At the GAM level, rhombohedral Ba2KO6I (space group R-3, no. 148) shows a calculated VBM–CBM gap of 2.70 eV.
At the r²SCAN level, rhombohedral ordered YTe0.5S0.5 (space group R3m, no. 160) shows a V/N of 25.0 Å³/atom.
At the GGA-PBEsol level, monoclinic SnHgLi2S2Te2 (space group C2, no. 5) shows an enthalpy of formation of -0.59 eV atom⁻¹.
At the DFT-LDA level, monoclinic C4H4I2CdN2 (space group C2/c, no. 15) (remark: doubtful: it includes the strain energy of another functional's geometry) shows an enthalpy of formation of -0.25 eV atom⁻¹.
At the GGA-PBEsol level, SrAg2SiTe4 (space group I222) shows an enthalpy of formation of -0.44 eV atom⁻¹.
According to HSE, tetragonal K2TeI6 (space group I4/m, no. 87) has a V/N of 44.1 Å³/atom.
At the rev-vdW-DF2 level, ZnHgS2 (space group P21/m) shows a calculated E_g (direct) of 0.701 eV.
According to WC, MgZn2O3 (space group P-3m1) (+0.8% biaxial strain in the (0001) plane) has a V/N of 9.7 Å³/atom.
According to HSE, rhombohedral MnTi3S6 (space group R-3, no. 148) has a calculated VBM–CBM gap of 0.00 eV.
According to PBEsol+D3, CdTe (space group R-3m) has a V/N of 29.9 Å³/atom. When CdTe (F-43m) is measured, the volume is 34.01 Å³/atom (diffraction).
According to r²SCAN, hexagonal Ga3PtCd3Ge2 (space group P-62m, no. 189) (at 9 gigapascals) has a lattice constant a of 6.786 angstrom, a lattice parameter c of 3.938 angstrom, a density ρ of 9.377 g cm⁻³, an average nearest-neighbor distance ⟨d_NN⟩ of 2.637 angstrom, a shortest Ga–neighbor distance in the first coordination shell of 2.591 angstrom and a longest Ga–neighbour distance in the first coordination sphere of 3.092 angstrom.
According to PET-OMAD-S (machine-learned potential), monoclinic MgSbTe2I (space group C2/m, no. 12) has an incompressibility of 23 GPa.
At the mBEEF level, tetragonal Sn2Ir5 (space group P4/mmm, no. 123) shows an enthalpy of formation of 0.23 eV atom⁻¹.
According to r²SCAN, tetragonal Al4Ni2CoTi (space group P4/mmm, no. 123) has a lattice constant a of 3.951 angstrom, a lattice parameter c of 6.517 angstrom, a density ρ of 5.421 g cm⁻³ and an average nearest-neighbor distance ⟨d_NN⟩ of 2.516 angstrom.
At the HSEsol level, orthorhombic In2SrO4 (space group Ama2, no. 40) ((001) biaxial strain, ε = +1.5%) shows a calculated VBM–CBM gap of 2.73 eV. In the lab, unstrained In2SrO4 (tunnel structure, Pnma) shows a band gap of 3.6 eV.
At the DFT-LDA level, tetragonal ZrCaO3 (space group P4/mbm, no. 127) (remark: doubtful) shows a directionally averaged hole effective mass (harmonic mean) of 0.730 m_0.
At the rVV10 level, triclinic C13H17F2N5O2Pt (space group P-1, no. 2) (remark: without LO-TO splitting) shows a maximum zone-center phonon frequency (no LO-TO splitting) of 3216 1/cm.
According to MACE-MPA-0 (machine-learned potential), Mn6C (space group P-31m) has a c44 of 72.38 GPa, a ν_VRH of 0.283, a longitudinal sound velocity v_l (polycrystalline) of 5.954 km/s, a speed of sound (shear waves, polycrystal) of 3.275 km/s and a Debye temperature Θ_D from the average sound velocity of 496.7 K.
According to PET-MAD-S 1.6 (machine-learned potential), tetragonal CrAgCuO4 (space group I-4, no. 82) has a V/N of 14.9 Å³/atom.
According to optB88-vdW, orthorhombic Ga2InMgBa (space group F222, no. 22) (remark: doubtful: it includes the strain energy of another functional's geometry) has an enthalpy of formation of -0.49 eV atom⁻¹.
At the r²SCAN-L level, cubic WMnBa2O6 (space group Fm-3m, no. 225) (at 10 gigapascals) shows a maximum local spin moment of 4.399 μB. Experimentally, WMnBa2O6 (Fm-3m) has an ordered moment of 4.5 μB (for Mn, give or take 0.1, at 2 K, by neutron diffraction, on a powder).
At the LAK level, HfVS4 (space group C2/m) (on the lattice of HfSnS4) shows an average DOS within approximately ±0.2 eV of the Fermi level of 0.246 states/eV per atom, a DOS spin polarization near E_F of 84.22 % and a maximum local spin moment of 1.200 μB.
According to DFT-LDA, monoclinic C12H12S4 (space group P2_1/c, no. 14) has a directionally averaged hole effective mass (harmonic mean) of 0.688 m_0.
According to r²SCAN, hexagonal Ga2Pt4TaSc (space group P-6m2, no. 187) (at 6 gigapascals) has a lattice constant a of 4.209 angstrom, a lattice parameter c of 8.425 angstrom, a density ρ of 14.72 g cm⁻³, an average nearest-neighbor distance ⟨d_NN⟩ of 2.595 angstrom, a shortest Pt–neighbor distance in the first coordination shell of 2.505 angstrom and a longest Pt–neighbour distance in the first coordination sphere of 2.897 angstrom.